First-principles data

formula	space group	measured	functional	remark	result
Sn₉CsSe₁₂S₆	P-3m1	-	r2SCAN+rVV10	-	bulk modulus 17 GPa
Bi₁₅RuSc₃₂Sb₁₆	Pm-3m	-	r2SCAN+rVV10	-	shear elastic modulus 38 GPa; elastic modulus (E) 96 GPa
Cd₃Co	I4/mmm	-	r2SCAN+rVV10	-	largest local moment 1.86 μ_B; net magnetization 0.00 T; absolute DOS spin polarization at E_F 0.00 %; FM stabilisation energy against the most favourable competing order -5 meV per magnetic atom
Li2HgSiO4	Pnma	-	DFT (r2SCAN)	-	shear elastic modulus 40 GPa; elastic modulus (E) 105 GPa
TiMnO₄	P2₁2₁2	-	r2SCAN+U	-	bulk modulus 227 GPa
Li8Mn13O32	R32	-	DFT (r2SCAN)	-	heat of formation -2.00 eV per atom
Hf₆BaN₉	P-31m	-	DFT (r2SCAN)	-	shear elastic modulus 56 GPa; elastic modulus (E) 145 GPa
Sn₂TiO₆	Pbcn	-	r2SCAN+rVV10	-	bulk modulus 214 GPa
Ge₂IrO₆	Cmmm	-	DFT (r2SCAN)	-	bulk modulus 269 GPa
Ag₂K₁₃P₅	P6₃/mmc	-	r2SCAN+rVV10	-	V/N 32.5 Å³/atom
ScMgTe₂	R-3m	-	DFT (r2SCAN)	-	V/N 26.0 Å³/atom
ScTa24As16S16	Pm	-	DFT (r2SCAN)	-	heat of formation -0.82 eV per atom
Sn₂Al₂GaInZn₂N₈	Pc	-	hybrid DFT (HSE06)	-	calculated E_gap 2.35 eV
CuRu₃K₂P₄	P-4m2	-	DFT (r2SCAN)	-	⟨γ⟩_Wulff 0.73 J/m2; largest {hkl} Wulff area fraction 42 %; flatness of the Wulff construction 2.68; equilibrium crystal shape (ECS) elongation 1; particle sphericity from the Wulff construction 0.81; formation energy of a 5 nm nanoparticle -0.461 eV per atom
AlZr₆Te	Cmcm	-	DFT (r2SCAN)	-	calculated E_gap 0.00 eV
Mo₅Ti₁₁N₁₅	P4mm	-	DFT (r2SCAN)	-	mass per unit volume 6.61 g/cc; energy above the lowest-energy combination of other phases 49 meV/atom; cohesion energy 6.36 eV per atom; density of states at the Fermi level 0.34 per eV per atom
CuNiH	P4/mmm	-	DFT (r2SCAN)	-	bulk modulus 189 GPa
(101)-oriented ZnBa₂Se₃ surface	Pnma	-	r2SCAN+rVV10	-	γ_surf 0.61 J/m2
Cs4In5TaSe12	I-42m	-	hybrid DFT (HSE06)	-	V/N 37.7 Å³/atom
Co₁₂K₃Ge₂As₃₄	C2/m	-	DFT (r2SCAN)	the magnetic order is undecided	largest local moment 0.13 μ_B; net magnetization 0.01 T; absolute DOS spin polarization at E_F 47 %
(130)-oriented Ac₃BC₂N surface	Cmcm	-	DFT (r2SCAN)	-	γ_surf 0.66 J/m2
CuTbBaSeS₂	Cmcm	-	DFT (r2SCAN)	-	V/N 24.6 Å³/atom
Ca2FeAlO5	P21/m	-	r2SCAN+U	-	largest local moment 3.96 μ_B; net magnetization 0.00 T; FM stabilisation energy against the most favourable competing order -10 meV per magnetic atom
ZnTe	F-43m	volume 28.22 Å³/atom (diffraction)	r2SCAN+rVV10	-	V/N 28.2 Å³/atom